Simulation summary

crystal & symmetry & case & theory & remark & result & measured \\
\hline
YAlN2 & P-4m2 & - & r²SCAN & - & electron effective mass 0.32 electron masses & - \\
MoSSe & P3m1 & - & GFN1-xTB (tight binding) & doubtful: it relaxed to a cell whose proportions differ from the given one's by over 8% & volume 19 Å³ per atom & - \\
F$_{7}$FeHfK & Cmcm & - & PBE+U & - & lattice constant a 6.676 Å; lattice constant b 10.77 Å; lattice constant c 8.256 Å & - \\
NaHF$_{2}$ (sodium bifluoride) & R$\bar{3}$m & -3.6% uniaxial strain along [0001] & PBEsol & doubtful; without LO-TO splitting & highest zone-center phonon 1892 cm⁻¹ & unstrained NaHF2 (R-3m): highest zone-centre phonon 1500 cm⁻¹ (A2u, HF2 asymmetric stretch, broad band, vibrational and neutron spectroscopy) \\
Be$_{3}$S$_{4}$Se$_{2}$Zn$_{3}$ & Cm & +0.5% uniaxial strain along [001] & PBE & - & longest distance from S to its first shell of neighbours 2.382 Å; mean transverse strain -0.130 % & - \\
zinc blende gallium antimonide & - & - & PBE & - & volume 30 Å³ per atom & - \\
FePd (iron palladium) & R$\bar{3}$m & - & LDA (VWN) & - & density of states within about 0.2 eV of the Fermi level 0.935 states/eV per atom; mean Fermi velocity 3.637 10⁵ m/s; spin polarisation near the Fermi level -68.94 %; largest spin moment on one atom 2.918 μB & FePd (CuAuI type, P4/mmm): ordered moment 2.85 μB (for Fe) \\
V2CrTa3C6 & C2/m & +2.4% biaxial strain in the (100) plane, other dimensions held & PBEsol & doubtful & energy relative to the unstrained cell 25.70 meV/atom & - \\
MoSe$_{8}$TiW$_{2}$ & Pmm2 & at 1 GPa & rev-vdW-DF2 & - & density of states within about 0.4 eV of the Fermi level 0.320 states/eV per atom & - \\
AlCoFe$_{2}$ & P4/mmm & - & PBEsol & - & lowest optical phonon at the zone centre (negative if imaginary) 152.4 cm⁻¹ & - \\
tetragonal BaFe2As2 & I4/mmm & +2% biaxial strain in the (001) plane & MS2 & - & volume 19 Å³ per atom & unstrained BaFe2As2 (I4/mmm): volume 20.43 Å³/atom (293 K, diffraction) \\
ordered Ga$_{0.5}$Al$_{0.5}$P & P3m1 & +1.5% uniaxial strain along [0001] & LDA & - & mean transverse strain -0.278 % & - \\
GePd$_{2}$Pt$_{2}$Si$_{3}$ & Pm & -1.5% uniaxial strain along [010] & PBEsol & - & lattice constant a 5.625 Å; lattice constant b 3.517 Å; lattice constant c 6.067 Å; density 10.51 g/cm³; mean distance to the nearest neighbour 2.443 Å; shortest distance from Pt to its first shell of neighbours 2.407 Å & - \\
ordered Sc$_{0.5}$In$_{0.5}$N & P4/mmm & -0.75% uniaxial strain along [001] & PBE & doubtful & hole mass (harmonic mean over directions) 0.611 m_e & - \\
K$_{3}$NbO$_{9}$Ta$_{2}$ & P4/mmm & +6.75% shear strain between [100] and [001] & PBEsol & without LO-TO splitting & highest zone-center phonon 824 cm⁻¹ & - \\
ordered ZnS$_{0.5}$Se$_{0.5}$ & P3m1 & -4.5% biaxial strain in the (0001) plane & PBE & - & theoretical smallest direct gap 1.266 eV & - \\
Ga2PAs & Pmn21 & +1% biaxial strain in the (001) plane & PBEsol & without LO-TO splitting & highest zone-center phonon 358 cm⁻¹ & - \\
AlAsGa$_{2}$P$_{2}$ & P3m1 & - & GFN1-xTB (tight binding) & without LO-TO splitting & highest zone-center phonon 412 cm⁻¹ & - \\
Li3SbO4 & Pmn21 & - & TPSS & - & theoretical smallest direct gap 2.936 eV & - \\
HLaO & Fddd & at 9 GPa & PET-OMAD-S (machine-learned potential) & - & volume 16 Å³ per atom & - \\
Ti$_{3}$W$_{4}$ & Fmmm & +1.6% uniaxial strain along [001] & EAM (force field) & - & energy relative to the unstrained cell 3.364 meV/atom; uniaxial stress, positive in tension 4.011 GPa & - \\
AlN$_{2}$P & P$\bar{6}$m2 & - & PBE+D3(BJ) & without LO-TO splitting & highest zone-center phonon 843 cm⁻¹ & - \\
Co$_{6}$Ge$_{3}$HfSi$_{3}$ & P$\bar{6}$m2 & -1.5% uniaxial strain along [11-20] & MACE-MPA-0 (machine-learned potential) & - & volume 13 Å³ per atom & - \\
tetragonal strontium stannate & - & - & r²SCAN & - & electron effective mass 0.30 electron masses & - \\
Hf3Nb2O10 & I4/mmm & -1.2% biaxial strain in the (001) plane & PET-MAD-S 1.6 (machine-learned potential) & - & volume 10 Å³ per atom & - \\
Co$_{4}$Ge$_{4}$HfZr & Cmmm & - & PBE & - & formation energy -0.4 eV per atom & - \\
YOBr (yttrium oxybromide) & - & atomically thin sheet & LDA & - & ionization energy 7.6 eV & - \\
WMoO6 & P4mm & +1.6% uniaxial strain along [100] & PBE & - & energy relative to the unstrained cell 2.336 meV/atom; uniaxial stress, positive in tension 3.238 GPa & - \\
Cu$_{2}$MgO$_{4}$Si & P$\bar{3}$m1 & at 4 GPa & PBE & doubtful & density of states within about 0.2 eV of the Fermi level 0.315 states/eV per atom & - \\
Cr$_{2}$I$_{2}$OS & Pmm2 & - & rev-vdW-DF2 & - & largest spin moment on one atom 2.960 μB & - \\
Fe2Co7Ni & P3m1 & +3% biaxial strain in the (0001) plane & SevenNet-l3i5 (machine-learned potential) & - & volume 11 Å³ per atom & - \\
GaNiZn$_{2}$ & P4/mmm & +1% biaxial strain in the (001) plane & PBE & doubtful & mean Fermi velocity 6.937 10⁵ m/s; energy relative to the unstrained cell 0.707 meV/atom & - \\